formula	symmetry	case	functional	remark	work function [eV]	lab value
hexagonal Ca1 Ga2 (11-20) surface	P6_3/mmc	6.8 Å thick	r2SCAN	-	3.86	-
B2 PdCu	Pm-3m	(110) surface, 12.8 Å film	r2SCAN	-	5.04	-
CuCrSe2	R3m	(11-20) surface, 3.7 Å film	r2SCAN	-	5.04	-
SiC2	P-3m1	(11-20) surface, 8.7 Å film	rev-vdW-DF2	-	5.07	-
HgLi3	Fm-3m	(110) surface, 6.9 Å film	r2SCAN	-	3.41	-
4H-NbSe2	P-6m2	sheet, 1 layer	PBE+D3(BJ)	-	5.50	NbSe2 (P63/mmc): work function = 5.9 eV
monoclinic Hf1 N2 Ti1 (010) surface	C2/m	6.1 Å thick	LDA	-	3.65	-
trigonal Bi2 Cu3	P-3m1	sheet, 3 monolayers	r2SCAN+D3(BJ)	-	4.23	-
tetragonal As2 Ni4 Zr1 (001) surface	P4_2/mnm	7.4 Å thick	WC	-	4.42	-
W2GeSi3	Amm2	(010) surface, 4.6 Å film	PBE	-	4.59	-
tetragonal Ca2 Cl2 Cu1 O2 (100) surface	I4/mmm	7.7 Å thick	r2SCAN	-	5.03	-
Sb1 Sc1	-	(001) film, ≈12 Å thick, Sc → Lu substitution at the outermost Sc sites	PBEsol	-	4.12	-
2H-LaBr2	-	sheet, layer number N = 1	PBE+D3(BJ)	-	4.05	-
orthorhombic As1 Nb2 P1 (010) surface	Imm2	5.1 Å thick	WC	-	4.22	-
tetragonal Au1 Pb4 Rh1 (100) surface	I422	7.1 Å thick	PBE	-	3.59	-
orthorhombic Ag2 Au3 (001) surface	Immm	21.5 Å thick	PBEsol	-	4.30	-
tetragonal Pd4 Se1 (001) surface	P-42_1c	5.6 Å thick	r2SCAN+rVV10	-	5.05	-
monoclinic Hf1 S2 Se2 Ti1	Pm	sheet, layer number N = 1	PBE	-	5.37	-
D019 WIr3 (0001) surface	-	6.6 Å thick	rev-vdW-DF2	-	5.70	-
monoclinic As1 Ga1 P2 Sb2	Cm	sheet, 2 monolayers	r2SCAN+rVV10	doubtful	4.11	-
HfTaN2	P-6m2	(11-20) surface, 9.0 Å film	r2SCAN	-	4.21	-
Mo1 Nb1 W1	-	(010) film, thickness t ≈ 9 Å (ordered-cell indices), Ta substitution at the outermost Mo sites	revPBE	-	4.25	-
LaCuSb2	P4/nmm	(100) surface, 8.7 Å film	PBE+D3	-	3.73	-
hexagonal Ge1 Pd6 Si2 (10-10) surface	P-62m	22.7 Å thick	r2SCAN+rVV10	-	4.75	-
C	-	point defect N_C in a sheet, 1 out of 32	PBEsol	doubtful	3.47	-
D023 ZrAl3 (100) surface	-	6.0 Å thick	r2SCAN	-	4.37	ZrAl3 (phase not stated): work function = 3.31 eV (1400 K, approximate)
HfRe2	P63/mmc	(10-10) surface, 4.5 Å film	r2SCAN	-	4.13	-
cubic As2 Pd1 (001) surface	Pa-3	9.0 Å thick	optB88-vdW	-	5.09	-
Hg	-	(101) film, roughly 12 angstroms thick	PBEsol	-	4.54	-
orthorhombic Co3 Pd1 (110) surface	Pmmm	8.3 Å thick	PBEsol	-	5.10	-
Y2ScInN4	Cm	(010) surface, 5.1 Å film	PBE	-	3.85	-
hexagonal In1 Ni4 Sb1 (11-20) surface	P-6m2	8.6 Å thick	PBE	-	4.52	-